compound, space group, case, method, remark, result, observed
GaSbO₄, "Pnc2, orthorhombic", -, PBEsol, -, heat of formation -1.70 eV/atom, -
YScN₂, "C2/m, monoclinic", -1.5% axial strain in the [010] direction, LAK, -, calculated bandgap energy 0.63 eV, -
WMo2S5Te, P3m1, -, r2SCAN+D3(BJ), -, average volume per atom 18.9 Å3/atom, -
La₉Co₂Sn₃, "P-3m1, trigonal", -, r2SCAN, -, average volume per atom 30.5 Å3/atom, -
Cs₂TaBr₆, "Fm-3m, cubic", -, SevenNet-l3i5 (machine-learned potential), -, Hill shear modulus 3.34 GPa; Young's modulus (Voigt–Reuss–Hill average) 8.90 GPa; elastic stiffness c11 11.97 GPa; elastic stiffness c12 7.15 GPa; elastic stiffness c44 4.16 GPa; Poisson's ratio νH in the Hill approximation 0.331, -
Zr₆GaSi, "P-6m2, hexagonal", lattice parameters set to Ti₆GaSi values, TM, -, calculated bandgap energy 0.00 eV, -
Ir₅Cu, "P4/mmm, tetragonal", -, PET-OMAD-S (machine-learned potential), -, heat of formation 0.04 eV/atom, -
HfNiAl, P-62m, -2.4% uniaxial strain along [1-100], CHGNet 0.3.0 (machine-learned potential), -, ΔE vs. the undeformed cell 1.040 meV/atom; uniaxial tensile stress (negative in compression) -0.874 GPa, -
C₂I₄O₂Pt₂, "C2/c, monoclinic", at 2 gigapascals, rev-vdW-DF2, -, average volume per atom 25.3 Å3/atom, -
CI3F3Si, C2/m, at 1.5 GPa, HSE06+D3, -, length of lattice vector a 12.26 Å; lattice constant b 10.13 Å; unit cell dimension c 6.726 Å; calculated density 3.852 g/cm³; average nearest-neighbor distance 1.817 Å; d_min(I–first shell) 2.392 Å, -
MgFePdPt, "Pmmm, orthorhombic", -, r2SCAN, -, density of states within about 0.4 eV of the Fermi energy 0.515 states/eV per atom; DOS spin polarization near EF -57.42 %; largest single-site spin moment (m_max) 3.387 μB, -
Rb₂TlTb₃S₆, "C2/m, monoclinic", at 0.5 gigapascals, HSE06, -, largest single-site spin moment (m_max) 5.986 μB, -
V2Sn, I4/mmm, -, mBEEF, -, density of states within about 0.2 eV of the Fermi energy 0.648 states/eV per atom; Fermi-surface average of vF 3.238 10⁵ m/s, -
Ru₃RhCo₆, "P3m1, trigonal", "+4.5% [1-100] uniaxial strain, lateral dimensions fixed", PBEsol, -, average nearest-neighbor distance 2.495 Å; d_min(Rh–first shell) 2.590 Å; longest Rh–X distance (X = first-shell neighbor) 2.680 Å, -
Ga₈TeSe₄S₃, "P3m1, trigonal", -, HSE06+D3, -, calculated minimum direct band gap 1.107 eV, -
K₂PdF₃I, "Amm2, orthorhombic", -, HSE06, -, average volume per atom 22.4 Å3/atom, -
Rb4Mn2O5, C2/c, -, PBE+U, -, largest single-site spin moment (m_max) 3.900 μB, -
Ta2Cr3Ru, R-3m, -, HSE06, -, density of states within about 0.2 eV of the Fermi energy 0.717 states/eV per atom, -
Ag8Al, I4/mmm, -, GFN1-xTB (tight binding), -, average volume per atom 18.6 Å3/atom, -
Ni₆RhCo, "P4/mmm, tetragonal", -, PBEsol, -, heat of formation 0.03 eV/atom, -
Cs₂TlAs, "Amm2, orthorhombic", -, r2SCAN, -, heat of formation -0.43 eV/atom, -
Pt₇Ni, "Fm-3m, cubic", moments aligned ferromagnetically, HSE06, doubtful: it includes the strain energy of another functional's geometry, heat of formation -0.10 eV/atom, -
FeCo₃Pd₃, "Imm2, orthorhombic", -, PBEsol, -, average volume per atom 12.5 Å3/atom, -
Pt₂ZnGa₂, "P-3m1, trigonal", -, PBEsol, -, density of states within about 0.2 eV of the Fermi energy 0.290 states/eV per atom; Hill shear modulus 47.79 GPa; Young's modulus (Voigt–Reuss–Hill average) 130.2 GPa; elastic stiffness c11 213.8 GPa; elastic stiffness c12 118.9 GPa; elastic stiffness c13 122.2 GPa, -
La₂CoAlO₆, "R-3, rhombohedral", -, MACE-MPA-0 (machine-learned potential), -, average volume per atom 11.6 Å3/atom, -
LiSr2AuO4, P4/mmm, +2% biaxial strain in the (001) plane, TASK, -, directionally averaged hole effective mass (harmonic mean) 1.384 m₀, -
KMnSb, "P4/nmm, tetragonal", -, SCAN, -, largest single-site spin moment (m_max) 4.194 μB, "ordered moment 4.1 μB (powder, for Mn, 11 K, neutron diffraction)"
Fe₇Co₅PtNi, "P4mm, tetragonal", at 10 gigapascals, r2SCAN, -, density of states within about 0.4 eV of the Fermi energy 0.649 states/eV per atom; DOS spin polarization near EF -61.93 %; largest single-site spin moment (m_max) 3.073 μB, -
Co2NiCu, P21/m, +3% uniaxial strain along [100], HSE06, "doubtful: the run may have ended in a false, metastable or unconverged electronic or spin state", density of states within about 0.2 eV of the Fermi energy 0.328 states/eV per atom; DOS spin polarization near EF -41.22 %; largest single-site spin moment (m_max) 2.206 μB, -
Cd3Zn4SSe6, Cm, +1.5% uniaxial strain along [010], Stillinger-Weber (force field), -, ΔE vs. the undeformed cell 1.544 meV/atom; uniaxial tensile stress (negative in compression) 1.374 GPa, -
C3H20Cl2N2O5Pt, P-1, at 2 GPa, rVV10, doubtful: the cell isn't fully relaxed; without LO-TO splitting, highest optical phonon frequency at Γ 3604 cm^-1, -
Sn2ZnSb2, P3m1, -, PET-MAD-S 1.6 (machine-learned potential), -, average volume per atom 29.3 Å3/atom, -